| crystal | symmetry | experiment | method | result |
|---|---|---|---|---|
| K2TaNbN4 | I-4 | - | DFT (r2SCAN) | volume 18 Å³/atom |
| Ac₃Ir | No. 164 | - | anisotropic Eliashberg theory in PBEsol | superconducting temperature by anisotropic Eliashberg theory 1.1 K |
| NaSbZn | No. 186 | - | r2SCAN+rVV10 | density 5.25 g/cm³; energy above competing phases -62 meV/atom; cohesive energy 2.27 eV/atom |
| CuInSe₄Zn₂ | No. 82 | - | DFT (r2SCAN) | mean electron mass 0.10 m_e |
| HgO₃Te | No. 39 | - | r2SCAN+rVV10 | volume 15 Å³/atom |
| Ge₂InY₂ | No. 127 | - | r2SCAN, for the best-conducting or the mean polarisation | energy of the lowest plasmon for the best-conducting or the mean polarisation 14.35 eV |
| MgMoO4 | Cmcm | MgMoO4 (C2/m): volume 13.23 Å³/atom (293 K, diffraction) | DFT (LDA) | volume 13 Å³/atom |
| O₆Ti₂Zr | No. 136 | - | DFT (r2SCAN) | volume 11 Å³/atom |